In the lab, Ge (P63/mmc) shows a highest zone-centre phonon of 299 cm⁻¹ (4-layer polytype, powder, Raman). Calculations on 2H-germanium with PBE (remark: without LO-TO splitting) yield a highest optical phonon frequency at Γ of 283 1/cm.
Calculations on ordered HgS₀.₂₅Se₀.₇₅ in Pm, no. 6 with PBE (remark: without LO-TO splitting) yield a highest optical phonon frequency at Γ of 227 1/cm.
Calculations on Mg2SnSiO6 in R3 with MACE-MPA-0 (machine-learned potential) (remark: without LO-TO splitting) yield a highest optical phonon frequency at Γ of 679 1/cm.
With r²SCAN, we obtain for AuCu3-type Sn₃Th in Pm-3m, no. 221 (-3% (001) biaxial strain, out-of-plane dimension fixed) (remark: without LO-TO splitting) a highest optical phonon frequency at Γ of 154 1/cm.
With PBE, we obtain for GeSi₅C₅Sn in R3, no. 146 (biaxially strained by +1% in the (0001) plane) (remark: without LO-TO splitting) a highest optical phonon frequency at Γ of 749 1/cm.
With WC, we obtain for NbSi in Cmmm (remark: without LO-TO splitting) a highest optical phonon frequency at Γ of 407 1/cm.
With PBEsol, we obtain for D019 GaTi₃ (+1.5% (0001) biaxial strain, out-of-plane dimension fixed) (remark: without LO-TO splitting) a highest optical phonon frequency at Γ of 273 1/cm.
As measured, AgGaO2 (3-layer polytype, R-3m) has a highest zone-centre phonon of 674 cm⁻¹ (powder, Raman). Calculations on 2H-AgGaO₂ in P6₃/mmc, no. 194 with PBE (remark: without LO-TO splitting) yield a highest optical phonon frequency at Γ of 651 1/cm.
With PBEsol, we obtain for SnSi2Ge3 in Imm2 (remark: without LO-TO splitting) a highest optical phonon frequency at Γ of 397 1/cm.
Calculations on Mo2Rh3 in P-3m1 with MACE-MPA-0 (machine-learned potential) (remark: without LO-TO splitting) yield a highest optical phonon frequency at Γ of 227 1/cm.
Calculations on B2 AgMg (+3% [110] uniaxial strain, lateral dimensions fixed) with PBE+SOC (remark: without LO-TO splitting) yield a highest optical phonon frequency at Γ of 212 1/cm.
In experiments on unstrained BP (zinc blende, F-43m), the highest zone-centre phonon is 794 cm⁻¹ (300 K, Raman scattering). With LDA, we obtain for wurtzite boron phosphide in P6₃mc, no. 186 (biaxially strained by -0.5% in the (0001) plane) (remark: without LO-TO splitting) a highest optical phonon frequency at Γ of 834 1/cm.
Calculations on In3GaN3As in P3m1 (+2% biaxial strain in the (11-20) plane) with GFN1-xTB (tight binding) (remark: without LO-TO splitting) yield a highest optical phonon frequency at Γ of 438 1/cm.
With PET-OMat-S (machine-learned potential), we obtain for Cu2NiSn in Pm (remark: without LO-TO splitting) a highest optical phonon frequency at Γ of 228 1/cm.
Calculations on Al₂Ta₅C₃ in R-3m, no. 166 with PET-OMat-S (machine-learned potential) (remark: without LO-TO splitting) yield a highest optical phonon frequency at Γ of 650 1/cm.
Experimentally, InN (F-43m) has a highest zone-centre phonon of 457 cm⁻¹ (film, Raman scattering). With r2SCAN+D3(BJ), we obtain for hexagonal indium nitride (remark: without LO-TO splitting) a highest optical phonon frequency at Γ of 581 1/cm.
Calculations on ordered WSe₁.₇₅Te₀.₂₅ in Cm, no. 8 with PET-OMat-S+D3(BJ) (machine-learned potential) (remark: without LO-TO splitting) yield a highest optical phonon frequency at Γ of 301 1/cm.
Calculations on zinc sulfate in F-43m, no. 216 (under 1.5 GPa pressure) with PET-OMat-S (machine-learned potential) (remark: without LO-TO splitting) yield a highest optical phonon frequency at Γ of 1133 1/cm.
With Tersoff (force field), we obtain for GeSi₁₁ in Pmm2, no. 25 (remark: without LO-TO splitting) a highest optical phonon frequency at Γ of 533 1/cm.
With PET-OMAD-S (machine-learned potential), we obtain for Pb3Sn3STe5 in Pmmm (remark: without LO-TO splitting) a highest optical phonon frequency at Γ of 139 1/cm.
With PBEsol, we obtain for BaSrTi2O6 in Amm2 (remark: without LO-TO splitting) a highest optical phonon frequency at Γ of 718 1/cm.
With PET-OMAD-S (machine-learned potential), we obtain for AlTaO4 in Cmmm (at 9 GPa) (remark: without LO-TO splitting) a highest optical phonon frequency at Γ of 875 1/cm.
Calculations on TaC in P63mc with PBE (remark: without LO-TO splitting) yield a highest optical phonon frequency at Γ of 631 1/cm.
Calculations on ScGaSi2O7 in C2 with SevenNet-l3i5 (machine-learned potential) (remark: without LO-TO splitting) yield a highest optical phonon frequency at Γ of 1091 1/cm.
Calculations on L10 GaTi in P4/mmm, no. 123 (biaxially strained by +2.4% in the (001) plane) with PBEsol (remark: without LO-TO splitting) yield a highest optical phonon frequency at Γ of 266 1/cm.
With MACE-MPA-0 (machine-learned potential), we obtain for NiCo₃Ru₃ in R3m, no. 160 (remark: without LO-TO splitting) a highest optical phonon frequency at Γ of 235 1/cm.
With PET-MAD-S 1.6+D3(BJ) (machine-learned potential), we obtain for Mo₄S₆SeTe in Pm, no. 6 (remark: without LO-TO splitting) a highest optical phonon frequency at Γ of 434 1/cm.
With PET-OMat-S+D3(BJ) (machine-learned potential), we obtain for ordered In₀.₅Ga₀.₅Te in P-6m2, no. 187 (remark: without LO-TO splitting) a highest optical phonon frequency at Γ of 269 1/cm.
With PET-OMat-S (machine-learned potential), we obtain for AlFeSc₂O₆ in Fm-3m, no. 225 (remark: without LO-TO splitting) a highest optical phonon frequency at Γ of 952 1/cm.
With GFN1-xTB (tight binding), we obtain for PbSi₄C₇ in P-6, no. 174 (remark: without LO-TO splitting) a highest optical phonon frequency at Γ of 1089 1/cm.
Calculations on AlGa₂InAs₄ in P-4m2, no. 115 with PBE+D3(BJ) (remark: without LO-TO splitting) yield a highest optical phonon frequency at Γ of 371 1/cm.
Calculations on CdPbSeTe in R3m, no. 160 (uniaxially strained by +0.8% along [0001]) with LDA (remark: without LO-TO splitting) yield a highest optical phonon frequency at Γ of 133 1/cm.